Computed values

formula	symmetry	case	measured	functional	remark	volume [Å³ per atom]
MoTiSi4	Amm2	uniaxial strain ε = -1.6% along [100]	-	PET-OMAD-S (machine-learned potential)	-	13.8
Zr2CN	P4/mmm	-3% uniaxial strain along [001]	-	DFT-LDA	-	11.8
Ga4PAs3	R3m	uniaxial strain ε = -3% along [0001]	-	DFT (PBE)	-	22.6
Fe	I4/mmm	-	Fe (Im-3m): volume 11.78 Å³/atom (diffraction)	MACE-MPA-0 (machine-learned potential)	doubtful	10.3
NaZnP	P4/nmm	-3% uniaxial strain along [001]	-	PET-OMAD-S (machine-learned potential)	-	18.1
InAgSe2	P4/mmm	-	InAgSe2 (I-42d): volume 27.27 Å³/atom (diffraction)	PET-OMat-S (machine-learned potential)	-	23.0
La2PN	P4/mmm	-	-	DFT (PBE)	-	23.5
α-MnS	Fm-3m	-	volume 17.82 Å³/atom (diffraction)	PET-OMat-S (machine-learned potential)	not the ground state	15.4
B20 CoSi	-	(001) in-plane biaxial strain of -1.5%	-	WC	-	10.4
GaScN2	C2/m	-	-	PET-OMAD-S (machine-learned potential)	-	10.3
VTaSe5	I4mm	P = 1.5 GPa	-	SevenNet-l3i5 (machine-learned potential)	doubtful: it relaxed to a cell whose proportions differ from the given one's by over 8%	38.3
alpha-Sn	-	-	volume 34.19 Å³/atom (diffraction)	r2SCAN meta-GGA	-	35.4
Pb2InPO6	P4/mmm	-	-	DFT-LDA	-	12.1
VCaBaO4	I4mm	-	-	DFT-LDA	-	12.8
CsCl-type ZnAu	-	(001) in-plane biaxial strain of -1%	unstrained ZnAu (Pm-3m): volume 15.48 Å³/atom (diffraction)	PET-MAD-S 1.6 (machine-learned potential)	-	15.6
NiAs-type NiTe	P63/mmc	-	volume 18.15 Å³/atom (diffraction)	DFT (PBEsol)	-	17.7
BGaAlP3	Imm2	-	-	PET-MAD-S 1.6 (machine-learned potential)	-	17.2
epsilon-FeSi	P213	at 4 GPa	-	MACE-MPA-0 (machine-learned potential)	-	10.5
W2NbTa	C2/m	C2/m-type order, 67% pairs of dissimilar atoms	-	DFT (PBE)	-	17.0
In2PSb	R3m	-	-	DFT (PBE)	-	31.6
Pb3Si	R3m	-	-	PET-MAD-S 1.6 (machine-learned potential)	-	35.7
SiGe3N4O2	P1	uniaxial strain ε = -1.6% along [010]	-	MACE-MPA-0+D3(BJ) (machine-learned potential)	-	13.3
Ga3As2Sb	P3m1	(0001) in-plane biaxial strain of +1%	-	DFT (PBE)	-	26.2
AlCo	R-3m	collinear AFM, moments changing sign from one (11-20) plane to the next	-	DFT (PBE)	-	12.2
AlCsF4	I-4m2	-	AlCsF4 (P-62m): volume 16.12 Å³/atom (diffraction)	RPBE	-	23.9
NbZr2HfO8	P-4m2	(001) in-plane biaxial strain of +0.75%	-	PET-OMAD-S (machine-learned potential)	-	11.0
GaInSc2O6	Cm	(001) in-plane biaxial strain of +1.2%	-	SevenNet-0+D3(BJ) (machine-learned potential)	-	12.1
rocksalt ZrN	-	-	volume 11.99 Å³/atom (diffraction)	DFT (PBEsol)	-	11.8
WNb3S7Se	P3m1	-	-	PBE+D3(BJ)	-	18.7
Pd4SiGe3	Pm	-	-	PET-OMat-S (machine-learned potential)	-	16.2
Ge2SSe	Amm2	-	-	DFT-LDA	-	20.4
ScNbO4	Cmmm	-	-	DFT (PBE)	-	12.1